Q: What does BEEF-vdW give for Bi₂Ti₄Sb₅As (Amm2)?
A: The volume per atom is 22.2 Å^3/atom.

Q: What does LDA give for Ga₂SeS (P3m1) ([11̄00] axis strained uniaxially by +1%)?
A: The volume per atom is 22.2 Å^3/atom.

Task: estimate the PBEsol result for Sn₂Ir₂LaCa (P4mm).
Answer: volume per atom 23.3 Å^3/atom

Q: What does PET-OMat-S (machine-learned potential) give for Au₂AgRbSe₂ (C2/m)?
A: The volume per atom is 32.7 Å^3/atom.

Task: estimate the Stillinger-Weber (force field) result for Hg₃SSe₂ (P3m1).
Answer: volume per atom 27.1 Å^3/atom

Q: What does r2SCAN give for MgBa₂Sb₂ (Cmc2₁)?
A: The volume per atom is 38.8 Å^3/atom.

Q: What does r2SCAN give for AlGaAsSb (R3m)?
A: The volume per atom is 25.9 Å^3/atom.

Task: estimate the r2SCAN result for Ta10AgAu (C2/m).
Answer: volume per atom 17.8 Å^3/atom

Task: estimate the r2SCAN result for CuSc2O (R3m) (+3% biaxial strain in the (0001) plane).
Answer: volume per atom 15.1 Å^3/atom

Q: What does rSCAN give for SnGeO₄ (I4̄m2)?
A: The volume per atom is 12.0 Å^3/atom.

Q: What does HSE06 give for zirconium silicate (ZrSiO₄) (P6₃mc)?
A: The volume per atom is 23.2 Å^3/atom.
When ZrSiO4 (I41/amd) is measured, the volume is 10.99 Å³/atom (diffraction).

Q: What does BEEF-vdW give for VW (Pm-3m)?
A: The volume per atom is 14.7 Å^3/atom.